Computed values

[DFT (PBEsol)] tetragonal Pb3MgSnS5 in #107, ε_biax = +2% in the (100) plane (remark: doubtful: the gap is so narrow that the bands may be inverted): mh* (harmonic average over directions) = 0.249 m₀
[DFT (r2SCAN)] t-ZrO2, pressure: 6 GPa: cell volume per atom = 11.0 Å^3/atom [experimental value: ZrO2 (P42/nmc) at ambient pressure: volume = 11.16 Å³/atom (diffraction)]
[DFT (r2SCAN)] monoclinic CaFe2Si4O12 in #5: highest spin magnetic moment among all atomic sites = 4.200 Bohr magnetons
[PET-OMAD-S (machine-learned potential)] tetragonal RbPbI2Br in #123 (remark: without LO-TO splitting): ω_max(Γ) = 97 cm^-1
[SevenNet-0 (machine-learned potential)] cubic CdZnIn4O8 in #216: incompressibility = 131 GPa
[DFT-LDA] Li6HgCl8 in Fm-3m (remark: doubtful: it includes the strain energy of another functional's geometry): E_form = -1.74 eV per atom
[SevenNet-0 (machine-learned potential)] orthorhombic Mn3SeTe2 in #44: Hill shear modulus = 9.14 GPa, Hill-averaged Young's modulus = 25.69 GPa
[PBE+D3] rhombohedral MgZnSn2O6 in #146: cell volume per atom = 11.9 Å^3/atom
[DFT (PBE)] trigonal Ti2VCN2 in #164 (remark: doubtful): a-axis length = 2.994 Å, cell length c = 7.324 Å, calculated density = 5.453 g/cm³, mean nearest-neighbour (NN) spacing = 2.109 Å
[DFT (PBEsol)] Co in Fm-3m: DOS near EF (about ±0.2 eV) = 1.144 states/eV per atom, mean magnitude of the group velocity on the Fermi surface = 3.727 10⁵ m/s, DOS spin polarization near EF = -73.64 %, highest spin magnetic moment among all atomic sites = 1.585 Bohr magnetons, unscreened plasma energy averaged over polarisation directions = 7.516 eV, directionally averaged resistivity–mean free path product = 4.430 10⁻¹⁶ Ω m² [experimental value: Co (P63/mmc): plasma energy = 3.97 eV (Drude fit by eye to infrared optical constants), product of resistivity and mean free path = 12.2 10⁻¹⁶ Ω m² (film, by Fuchs' model, Fuchs-Sondheimer fit of resistivity against thickness); Co (cubic close-packed (fcc), nanocrystalline, Fm-3m): ordered moment = 1.8 μB (film, 21.6 nm, for Co, 300 K, SQUID magnetometry)]
[PBE+D3(BJ)] BiAsN2F2 in C2/c (remark: doubtful: the k-points may have missed a band edge, or a crossing of bands): mh* (harmonic average over directions) = 0.697 m₀
[DFT (PBEsol)] monoclinic KCuH2O2 in #5: calculated Eg = 2.29 eV